Calculated properties

| Formula | Symmetry | Theory | Result | experiment |
|---|---|---|---|---|
| K3Nb2AsSe11 | Cc | r2SCANh | cell length a 15.061 Å; unit cell dimension b 13.175 Å; length of lattice vector c 10.051 Å; β angle 100.12 ° | - |
| Bi2Pb3S6 | Cmcm | vdW-DF3-opt2 | cell length a 4.095 Å; unit cell dimension b 13.455 Å; length of lattice vector c 20.695 Å | a = 4.09, b = 13.58, c = 20.51 Å (diffraction, on the paper's own axes) |